Simulation summary

## Eu2CuGaSn2 [P3m1]
r²SCAN+rVV10 results
remark: the magnetic order is undecided
net magnetization: 2.3 μB/atom

## Cs9Mn5F24 [P4/mmm]
r²SCAN+U results
remark: the magnetic order is undecided
largest local moment: 4.32 μ_B
μ0M: 0.06 T
min(E_non-FM) − EFM: -17 meV per magnetic atom

## AgBiO2 (silver bismuth oxide) [C2/m]
r2SCAN meta-GGA results
average volume per atom: 18 Å3/atom

## (HClO)(Cl2) [P21]
r²SCAN+D4 results
average volume per atom: 23 Å3/atom

## NaMgFe2O4 (sodium magnesium iron oxide) [R-3m]
r2SCAN meta-GGA results
formation energy: -1.9 eV per atom

## U3Rh4Ge4 (uranium rhodium germanide) [Immm]
r2SCAN meta-GGA results
electronic DOS g(EF): 0.703 per eV per atom

## MgAl2GeO6 [R3]
HSE06 hybrid DFT results
calculated minimum direct band gap: 6.45 eV

## Y4Ni2Ge3Si3 [P6/mmm]
r2SCAN meta-GGA results
calculated density: 5.64 g/cm3
energy above the convex hull of competing phases: 43 meV per atom
cohesion energy: 5.14 eV per atom
electronic DOS g(EF): 0.36 per eV per atom

## Ni2MnSi [Pmmn]
r2SCAN meta-GGA results
net magnetization: 1.1 μB/atom

## V-Re-Ru compound VRe3Ru2 [P-62m]
r2SCAN meta-GGA results
net magnetization: 0.2 μB/atom

## TlCdI3 [Pnma]
HSEsol results
formation energy: -0.7 eV per atom

## LiCaP (lithium calcium phosphide) [P63/mmc]
r2SCAN meta-GGA results
calculated minimum direct band gap: 1.94 eV

## KZr2F9 (potassium zirconium fluoride) [P-3m1]
DFT (PBE) results
net magnetization: 0.0 μB/atom

## CsRaInTe3 (cesium radium indium telluride) [Cmcm]
DFT (PBE) results
formation energy: -1.0 eV per atom

## ScTa3N4 (scandium tantalum nitride) [P63/mmc]
r2SCAN meta-GGA results
formation energy: -1.6 eV per atom

## FeVO3 (iron vanadium oxide) [R-3]
r²SCAN+U+rVV10 results
net magnetization: 0.6 μB/atom
lab value: FeVO3 (phase not stated): saturation moment per atom = 0.03 μB (4.2 K, at 11 kG, weak net moment, vibrating coil magnetometer)

## TlCu(CN)2 [P21/c]
r2SCAN meta-GGA results
formation energy: 0.3 eV per atom

## CsCrSe2 (cesium chromium selenide) [R-3m]
r²SCAN+rVV10 results
net magnetization: 0.0 μB/atom

## Na-Au compound Na2Au [I4/mcm]
r²SCAN+rVV10 results
average volume per atom: 24 Å3/atom
lab value: volume = 25.31 Å³/atom (diffraction)

## Be7P2N8 [F-43m]
DFT (PBE) results
formation energy: -0.9 eV per atom

## Rh5Be4Ge (rhodium beryllium germanide) [C2/m]
r2SCAN meta-GGA results
calculated density: 9.21 g/cm3
cohesion energy: 5.30 eV per atom
electronic DOS g(EF): 0.247 per eV per atom

## Al(NO3)(SeO3)·6H2O [R3]
r²SCAN+rVV10 results
calculated energy band gap: 3.0 eV

## Cr3PtN [Pm-3m]
DFT (PBE) results
calculated density: 10.42 g/cm3
energy above the convex hull of competing phases: -15 meV per atom
cohesion energy: 5.02 eV per atom
electronic DOS g(EF): 0.83 per eV per atom

## DyB2O4Cl [P-1]
r²SCAN+rVV10 results
average volume per atom: 12 Å3/atom

## FeGe2S5 [Ccc2]
r2SCAN meta-GGA results
calculated density: 2.22 g/cm3
energy above the convex hull of competing phases: 72 meV per atom
cohesion energy: 3.77 eV per atom

## SrAlSbTe4 [P-1]
r2SCAN meta-GGA results
calculated density: 4.66 g/cm3
energy above the convex hull of competing phases: 91 meV per atom
cohesion energy: 3.18 eV per atom
electronic DOS g(EF): 0.10 per eV per atom

## Zr-Pt compound Zr5Pt3 [P63/mcm]
DFT (PBE) results
net magnetization: 0.0 μB/atom

## NpB6 [Pm-3m]
DFT (PBE) results
formation energy: -0.3 eV per atom

## FeSnO2F2 [Pmn21], start: HSE06
spin-polarised G0W0@HSE06 (with PBE+U's spin-orbit coupling added) results
QP band gap Eg (G0W0/HSE06, with SOC): 2.47 eV
CBM spin splitting (G0W0+SOC, HSE06 starting point): 0.00 eV
energy of the lowest unoccupied d state above the CBM (G0W0 on HSE06, with SOC): 3.21 eV

## scheelite hafnium germanate
HSE06+D3 results
calculated minimum direct band gap: 6.50 eV
calculated density: 8.61 g/cm3
energy above the convex hull of competing phases: -20 meV per atom

## NaPdF5 (sodium palladium fluoride) [C2/c]
r2SCAN meta-GGA results
net magnetization: 0.0 μB/atom

## BiCoF6 (bismuth cobalt fluoride) [P42/mcm]
r²SCAN+U results
calculated density: 6.24 g/cm3
energy above the convex hull of competing phases: 53 meV per atom